Cd4HgS5 in R-3m, rhombohedral (keeping the Pb4HgS5 lattice) was studied in vdW-DF, where its density of states within about 0.2 eV of the Fermi energy equals 0.383 states/eV per atom.

Ag6In2BiSb in P-6m2 was studied in DFT (LDA), where its density of states within about 0.2 eV of the Fermi energy equals 0.413 states/eV per atom.

TaC2 in P6/mmm, hexagonal was studied in DFT (LDA), where its density of states within about 0.2 eV of the Fermi energy equals 0.446 states/eV per atom and its ⟨vF⟩ equals 8.071 10⁵ m/s.

Within DFT-PBEsol, Sr3Tl in P4/mmm, tetragonal (keeping the Sr3Al lattice) (remark: doubtful) is found to have a density of states within about 0.2 eV of the Fermi energy of 1.046 states/eV per atom and a ⟨vF⟩ of 2.836 10⁵ m/s.

TaNi2B4 in Immm, orthorhombic (external pressure of 3 GPa) was studied in DFT (LDA), where its density of states within about 0.2 eV of the Fermi energy equals 0.387 states/eV per atom.

Within DFT (LDA), 6R-tantalum diselenide in R3m, rhombohedral (+1% (0001) biaxial strain) is found to have a density of states within about 0.2 eV of the Fermi energy of 0.650 states/eV per atom.

Within WC, ScTaRuIn in P4mm, tetragonal (keeping the ScZrRuIn lattice) is found to have a density of states within about 0.2 eV of the Fermi energy of 1.069 states/eV per atom and a ⟨vF⟩ of 2.076 10⁵ m/s.

V3Cr3Ge2 in Pmm2, orthorhombic was studied in SOGGA, where its density of states within about 0.2 eV of the Fermi energy equals 0.481 states/eV per atom.

Within SCAN, diyttrium carbide electride in R-3m, rhombohedral is found to have a density of states within about 0.2 eV of the Fermi energy of 0.773 states/eV per atom and a ⟨vF⟩ of 2.245 10⁵ m/s.

Within HSEsol, Rh5Pt in Cmmm, orthorhombic is found to have a density of states within about 0.2 eV of the Fermi energy of 0.928 states/eV per atom.

Within DFT-PBEsol, Nb4Al3Mo2 in P-3m1 is found to have a density of states within about 0.2 eV of the Fermi energy of 0.804 states/eV per atom, a C11 of 238.9 GPa, a C12 of 180.6 GPa, a C13 of 118.3 GPa, a C33 of 306.4 GPa and a C44 of 36.56 GPa.

CuAuSn8 in C222 was studied in DFT-r2SCAN (remark: doubtful), where its density of states within about 0.2 eV of the Fermi energy equals 0.415 states/eV per atom.

Within DFT-PBEsol, BaLuCuFeO5 in P4mm (remark: not the ground state) is found to have a density of states within about 0.2 eV of the Fermi energy of 0.257 states/eV per atom, a spin polarization ratio near the Fermi energy of -13.90 % and a maximum site-projected spin moment of 3.407 μ_B.

LaMnTiSn2 in I-4m2, tetragonal was studied in AM05 (remark: doubtful), where its density of states within about 0.2 eV of the Fermi energy equals 0.827 states/eV per atom, its spin polarization ratio near the Fermi energy equals -25.03 % and its maximum site-projected spin moment equals 3.083 μ_B.

NbNi5 in F-43m (at 6 GPa) was studied in DFT-HSE06, where its density of states within about 0.2 eV of the Fermi energy equals 0.390 states/eV per atom.

Ta3Cr5 in Cmmm, orthorhombic was studied in revTPSS, where its density of states within about 0.2 eV of the Fermi energy equals 0.717 states/eV per atom.

Ca2Ni3Ga in R-3m, rhombohedral was studied in DFT (LDA), where its density of states within about 0.2 eV of the Fermi energy equals 0.499 states/eV per atom.

Mg6Rh2Pt in P-3m1 was studied in DFT-HSE06, where its density of states within about 0.2 eV of the Fermi energy equals 0.180 states/eV per atom.

Within SCAN, TaHf2S2Se4 in P3m1, trigonal is found to have a density of states within about 0.2 eV of the Fermi energy of 0.291 states/eV per atom.

Within DFT-r2SCAN, Sr2Ti2Bi2OF2 in I4/mmm, tetragonal is found to have a density of states within about 0.2 eV of the Fermi energy of 0.414 states/eV per atom.

LaNi2Ga in P6_3/mmc, hexagonal was studied in DFT-r2SCAN, where its density of states within about 0.2 eV of the Fermi energy equals 0.687 states/eV per atom, its polycrystalline shear modulus in the Voigt-Reuss-Hill approximation equals 34.33 GPa, its polycrystalline Young's modulus (Hill) equals 91.60 GPa, its C11 equals 172.2 GPa, its C12 equals 73.54 GPa and its C13 equals 56.93 GPa.

Within PBEsol+SOC, U2PN2 in I4/mmm, tetragonal (remark: doubtful) is found to have a density of states within about 0.2 eV of the Fermi energy of 1.788 states/eV per atom, a maximum site-projected spin moment of 0.689 μ_B and a maximum absolute site-resolved orbital moment m_orb of 0.486 μ_B. Experiment gives U2PN2 (P-3m1) an ordered moment of 1.7 μB (for U, 4 K, neutron diffraction).

Within DFT (LDA), CoNi4Au3 in Cmmm, orthorhombic is found to have a density of states within about 0.2 eV of the Fermi energy of 1.422 states/eV per atom, a spin polarization ratio near the Fermi energy of -75.55 % and a maximum site-projected spin moment of 1.805 μ_B.

Pb2SnHg2Te5 in R3m, rhombohedral was studied in N12, where its density of states within about 0.2 eV of the Fermi energy equals 0.244 states/eV per atom.

YSc2P3 in I4/mmm, tetragonal was studied in vdW-DF-cx, where its density of states within about 0.2 eV of the Fermi energy equals 0.126 states/eV per atom.

V5Ga4 in I4/mmm, tetragonal (+1.5% (001) biaxial strain) was studied in DFT-r2SCAN, where its density of states within about 0.2 eV of the Fermi energy equals 0.487 states/eV per atom, its E_strain equals 3.291 meV atom⁻¹ and its mean in-plane stress σ∥ (positive = tensile) equals 2.526 GPa.

Within DFT-PBEsol, V2Fe in I4/mmm, tetragonal (keeping the V2Ru lattice) is found to have a density of states within about 0.2 eV of the Fermi energy of 0.947 states/eV per atom, a ⟨vF⟩ of 3.041 10⁵ m/s, a spin polarization ratio near the Fermi energy of 29.66 %, a polycrystalline shear modulus in the Voigt-Reuss-Hill approximation of 67.53 GPa, a polycrystalline Young's modulus (Hill) of 174.1 GPa and a C11 of 224.4 GPa.

Within DFT-r2SCAN, Co2Pt2NiAl in C2/m, monoclinic ([001] axis strained uniaxially by -1.5%) (remark: doubtful: the cells may be in different spin or electronic states, so their differences needn't come from the stated change) is found to have a density of states within about 0.2 eV of the Fermi energy of 0.684 states/eV per atom, a spin polarization ratio near the Fermi energy of -49.58 % and a maximum site-projected spin moment of 1.833 μ_B.

Co2AgNi5 in P2, monoclinic (+1.5% (001) biaxial strain) was studied in WC, where its density of states within about 0.2 eV of the Fermi energy equals 1.286 states/eV per atom, its spin polarization ratio near the Fermi energy equals -73.99 % and its maximum site-projected spin moment equals 1.784 μ_B.

Hf4PtPd in P4/mmm was studied in DFT-r2SCAN, where its density of states within about 0.2 eV of the Fermi energy equals 0.532 states/eV per atom.

Co7Ir in I4/mmm was studied in DFT-PBEsol (remark: doubtful: it relaxed to a cell whose proportions differ from the given one's by over 8%), where its density of states within about 0.2 eV of the Fermi energy equals 1.232 states/eV per atom, its spin polarization ratio near the Fermi energy equals -70.96 % and its maximum site-projected spin moment equals 1.789 μ_B.

NiZnAs in F-43m, cubic was studied in AM05, where its density of states within about 0.2 eV of the Fermi energy equals 0.419 states/eV per atom and its ⟨vF⟩ equals 6.849 10⁵ m/s.